DFT results

ordered Ga₀.₈Al₀.₂P(100) surface in I-4m2, tetragonal, 5.8-Å-thick slab | r²SCAN | calculated smallest direct gap 0.933 eV
TiNiS2 in Imm2, (010) surface, 16.9 Å film | GGA-PBEsol | γ_surf 1.52 J m-2
Au₃AgIn(11-20) surface in P3m1, trigonal, 4.6-Å-thick slab | GGA-PBE | electron work function 4.69 eV
In₃PAs₂ in P3m1, trigonal, neutral indium monovacancy (next to 3 As and 1 P), 24-atom supercell, elemental reference states | GGA-PBE (remark: doubtful) | E_form 3.25 eV
ordered Sc₀.₆In₀.₄N(100) surface in C2/m, monoclinic, 9.2-Å-thick slab | GGA-PBEsol | average nearest-neighbor distance 2.152 Å | distance between the top and bottom atomic planes of the slab 8.088 Å | minimum distance between any two atoms 2.000 Å
wurtzite CdTe in P63mc, Ga substituting for Cd, 25% Ga | vdW-DF2 | calculated HOMO-LUMO gap 0.000 eV
orthorhombic NiGe in Pnma, (100) surface, 10.8 Å film | GGA-PBE | average nearest-neighbor distance 2.376 Å | distance between the top and bottom atomic planes of the slab 10.07 Å | minimum distance between any two atoms 2.338 Å
SrCaRu2O6 in I-42m | MACE-MPA-0 (machine-learned potential) | cell volume per atom 12.2 Å³ per atom
zinc-blende HgSe in F-43m, (110) surface, 8.7 Å film | PET-OMAD-S+D3(BJ) (machine-learned potential) | γ_surf 0.39 J m-2
ordered In₀.₅Ga₀.₅S in R3m, rhombohedral, free-standing 2D crystal, layer count 3 | HSE06@PBE (remark: doubtful) | electron affinity (EA) 4.76 eV
SiGeN₂O in P2₁, monoclinic | GGA-PBEsol | Θ_D (elastic) 625.7 K
β-tungsten diphosphide(010) surface, 11.1-Å-thick slab | SevenNet-l3i5 (machine-learned potential) | γ_surf 0.78 J m-2
TiW₄(0001) surface in R-3m, rhombohedral, 13.8-Å-thick slab | EAM (force field) | γ_surf 3.30 J m-2
TiSiC2 in P3m1, Ta substituting for Ti (site 2 of 3), 1 in 9 | GGA-PBE | a 3.207 Å | c-axis lattice parameter 16.04 Å | average bond length at the dopant site (4 nearest neighbors) 2.052 Å | relative variation of the volume per atom 0.598 %
Pt2Mo-type VNi₂(100) surface, 6.2-Å-thick slab | GGA-PBEsol | γ_surf 2.99 J m-2
TaSbO₅ in Pm, monoclinic, fluorine-for-oxygen substitution (next to 2 Sb), 1 out of 20 | r²SCAN (remark: doubtful: it includes the strain energy of another functional's geometry) | ΔE_sub -0.49 eV
KVSe₂ in C2/c, monoclinic | GGA-PBEsol | a 7.114 Å | b lattice parameter 11.78 Å | c-axis lattice parameter 5.658 Å | density 3.797 g cm⁻³ | average nearest-neighbor distance 2.614 Å | β angle of the conventional unit cell 113.8 °
BC8 germanium(110) surface, H-capped slab of thickness 4.9 Å | rSCAN | IP 5.06 eV
Bi₃SbS₃Te₃(010) surface in Cm, monoclinic, 4.2-Å-thick slab | GGA-PBE (remark: doubtful: it includes the strain energy of another functional's geometry) | γ_surf 0.24 J m-2
CaH₁₂O₆I₂ in P321, trigonal, selenium-for-iodine substitution, 1 out of 4 | GGA-PBEsol | a 8.348 Å | c-axis lattice parameter 3.930 Å | average bond length at the dopant site (6 nearest neighbors) 2.404 Å | relative variation of the volume per atom -3.236 %
LaAuAl₃ in I4mm, tetragonal, platinum-for-gold substitution, 1 out of 5 | revPBE (remark: doubtful: it includes the strain energy of another functional's geometry) | ΔE_sub -1.02 eV
dipotassium pentafluoroaluminate (K₂AlF₅) in P4/mmm, tetragonal, neutral potassium monovacancy, 32-atom supercell, elemental reference states | GGA-PBEsol | E_form 6.58 eV
antifluorite dilithium selenide | PET-OMat-S (machine-learned potential) | cell volume per atom 18.0 Å³ per atom; vs measured: volume 18.05 Å³/atom (diffraction)
ordered Zr₀.₂Ti₀.₈N in Immm, orthorhombic | PET-MAD-S 1.6 (machine-learned potential) | K_0 244 GPa